formula & space group & case & functional & calculated minimum direct band gap [eV] & experiment \\
\hline
Mo$_{2}$Se$_{3}$Te & No. 25 & -2.25% equibiaxial strain in (010), other strain components zero & DFT (LDA) & 0.687 & Mo2Se3Te (alloy, P63/mmc): optical gap 1.42 eV (1 layer, photoluminescence peak) \\